Calculated properties

- GaAgLu$_2$ (space group No. 123), 6 GPa: DFT (PBE) atomic volume 20.6 Å3/atom
- Nb$_2$CN (space group No. 44), +1.5% biaxial strain parallel to (010): r2SCAN meta-GGA atomic volume 11.7 Å3/atom
- beta-TaNO, +1.5% axial strain in the [100] direction: HSE06@PBE calculated direct band gap 3.595 eV [measured: unstrained TaNO (P21/c): smallest direct gap = 2.67 eV (powder, optical)]
- ZnSnSe$_2$ (space group No. 166): DFT (PBEsol) crystallographic density D$_x$ 6.412 g/cm^3, average nearest-neighbour interatomic distance 2.749 Å, a 3.967 Å, length of lattice vector c 19.50 Å, ⟨d⟩ from the Zn site to its 6 NNs 2.683 Å
- B$_2$NSb (space group No. 187): r2SCAN+rVV10 atomic volume 15.9 Å3/atom
- Ni$_3$Co$_2$Si$_{10}$ (space group No. 139): MACE-MPA-0 (machine-learned potential) atomic volume 13.2 Å3/atom
- TaWSe4 (space group P-6m2): PBE+D3(BJ) bulk resistivity × MFP, c direction 232.5 10⁻¹⁶ Ω m²
- WHfO$_4$ (space group No. 65), [001] axis strained by -3%, remaining dimensions unchanged: DFT (PBEsol) D(E) averaged from about 0.2 eV below to about 0.2 eV above E$_F$ 0.645 states/eV per atom
- Pt$_2$LaSi$_2$ (space group No. 139): DFT (PBE) atomic volume 18.6 Å3/atom
- Al$_5$InSb$_6$ (space group No. 25): DFT (PBEsol) harmonic mean of the directional hole effective masses 0.166 m_0, arithmetic mean of the Voigt and Reuss shear moduli 27.55 GPa, Hill-averaged Young's modulus 70.22 GPa, ν$_{VRH}$ 0.275, estimated Vickers hardness (empirical correlation) 4.160 GPa
- SnGeO$_4$ (space group No. 65): DFT (PBE) lowest Γ-point phonon frequency excluding acoustic modes (imaginary reported as negative) 40.58 cm⁻¹
- AlIn$_3$Sb$_3$As (space group No. 47): DFT (PBE) D(E) averaged from about 0.2 eV below to about 0.2 eV above E$_F$ 0.514 states/eV per atom
- rhombohedral BTO: DFT (PBE) calculated direct band gap 3.037 eV [measured: BaTiO3 (tetragonal, P4mm): smallest direct gap = 3.05 eV (single crystal, 298 K, from k^2 extrapolation, optical absorption edge)]
- MgBaTe$_4$ (space group No. 14): DFT (PBEsol) ΔE$_f$ -0.75 eV/atom
- zirconium dioxide (space group No. 137), +1.5% biaxial strain parallel to (110): GW (G₀W₀@PBE) calculated bandgap 5.47 eV [measured: unstrained ZrO2 (tetragonal, P42/nmc): band gap = 5.8 eV]
- cubic BaSnO3 (space group Pm-3m): MS2 atomic volume 14.2 Å3/atom [measured: volume = 13.87 Å³/atom (diffraction)]
- strontium cerate (space group No. 156), -1% biaxial strain parallel to (0001): DFT (PBE) calculated direct band gap 1.952 eV
- MoWTe$_4$ (space group No. 6), -3% biaxial strain parallel to (001): PBE+D3(BJ) D(E) averaged from about 0.4 eV below to about 0.4 eV above E$_F$ 0.307 states/eV per atom, energy relative to the unstrained structure 19.63 meV per atom, mean in-plane stress (negative in compression) -4.565 GPa
- CuCo (space group No. 187): DFT (PBE) D(E) averaged from about 0.2 eV below to about 0.2 eV above E$_F$ 0.981 states/eV per atom, average Fermi velocity 3.279 10⁵ m/s, spin polarisation in the vicinity of the Fermi level -65.78 %, maximum local spin moment 1.608 μB
- Zn$_3$CdTe$_4$ (space group No. 8): PET-OMat-S (machine-learned potential) atomic volume 31.2 Å3/atom
- Fe3C2 (space group Pnma): r2SCAN meta-GGA total magnetic moment per atom 1.04 μ_B/atom
- TaSTe (space group No. 187): SevenNet-l3i5 (machine-learned potential) (remark: doubtful: it includes the strain energy of another functional's geometry) ΔE$_f$ -0.61 eV/atom
- rock-salt lanthanum arsenide, +0.5% axial strain in the [110] direction: optB88-vdW (remark: without LO-TO splitting) highest Γ-point phonon frequency 131 cm⁻¹
- GeHfO$_4$ (space group No. 65): DFT (PBE) lowest Γ-point phonon frequency excluding acoustic modes (imaginary reported as negative) 138.0 cm⁻¹, mean clamped-ion dielectric constant 4.709, n$_{avg}$ (long-wavelength limit, mean over directions) 2.170
- Sb$_2$WO$_6$ (space group No. 41), -3% equibiaxial strain in (001), other strain components zero: DFT-LDA average nearest-neighbour interatomic distance 1.925 Å, shortest bond length from W to its first coordination sphere 1.794 Å, distance from tungsten to the furthest atom in its first coordination sphere 2.003 Å
- Al$_2$NP (space group No. 160), +2.4% biaxial strain parallel to (0001): vdW-DF-cx atomic volume 15.9 Å3/atom
- MoTiN (space group No. 119), +2% axial strain in the [001] direction: DFT (PBEsol) D(E) averaged from about 0.2 eV below to about 0.2 eV above E$_F$ 0.617 states/eV per atom, energy relative to the unstrained structure 2.834 meV per atom, uniaxial stress (tension positive) 3.473 GPa
- antimony, 2D form: DFT-LDA maximum zone-centre phonon frequency ω$_{max}$ of the modelled cell 170.9 cm⁻¹
- NiPt$_2$ZrSi$_4$ (space group No. 6), +1.2% axial strain in the [001] direction: PET-OMat-S (machine-learned potential) atomic volume 15.6 Å3/atom
- HfZrSr$_2$O$_6$ (space group No. 38): TPSS calculated bandgap 3.66 eV
- L12 FeNi$_3$ (space group No. 221): DFT (PBEsol) D(E) averaged from about 0.2 eV below to about 0.2 eV above E$_F$ 0.748 states/eV per atom, average Fermi velocity 3.184 10⁵ m/s, spin polarisation in the vicinity of the Fermi level -59.90 %, maximum local spin moment 2.832 μB [measured: ordered moment = 2.97 μB (for Fe, neutron diffraction)]
- AgAu4Pd (space group P-6m2), at 12 GPa: r2SCAN meta-GGA D(E) averaged from about 0.2 eV below to about 0.2 eV above E$_F$ 0.300 states/eV per atom